First-principles data

When ZrAg2Cs2Se4 (C222) (ordered, space group C222, 100% unlike pairs) is calculated with PET-MAD-S 1.6+D3(BJ) (machine-learned potential), the V/N is 31 Å3/atom.
When Ge2S3H2 (R-3) (-0.75% (0001) biaxial strain) is calculated with SevenNet-l3i5+D3(BJ) (machine-learned potential) (remark: doubtful: it relaxed to a cell whose proportions differ from the given one's by over 8%), the V/N is 20 Å3/atom.
When ZnPb5Se3Te3 (P3m1) is calculated with MACE-MPA-0 (machine-learned potential), the V/N is 32 Å3/atom.
When CoSr2Ge (R3m) (uniaxial [0001] strain of +1%) is calculated with DFT-PBEsol, the V/N is 30 Å3/atom.
We ran r2SCAN+rVV10 on SiGe2C (P3m1) and found that its V/N is 18 Å3/atom.
We ran DFT-PBEsol on Ga2Au2Pd3 (C2/m) (uniaxial [001] strain of -1%) (remark: doubtful: the cells may differ in a second way, such as a distortion that only some of them made, so their differences needn't come from the stated change) and found that its V/N is 16 Å3/atom.
Experimentally, Ge (P43212) has a volume of 20.45 Å³/atom (diffraction). When germanium (Ge) (P43212) is calculated with DFT-r2SCAN, the V/N is 21 Å3/atom.
When IrTiZr (Imma) (-1% (001) biaxial strain) is calculated with DFT-PBEsol, the V/N is 17 Å3/atom.